Simulation summary

r2SCAN+rVV10 predicts that Al2GaInN4 (#160) has a calculated smallest direct gap of 1.292 eV.

PBE gives cubic lead(II) titanate (#221) (started as Pm-3m) a calculated smallest direct gap of 1.649 eV.

PBEsol predicts that BST 50/50 (#123) has a calculated smallest direct gap of 1.823 eV. In the lab, BaSrTi2O6 (alloy, Pm-3m) shows a smallest direct gap of 3.96 eV (film, optical transmittance).

PBEsol gives YSc2InN4 (I-4m2) (+0.75% biaxial strain in the (001) plane) a calculated smallest direct gap of 0.688 eV.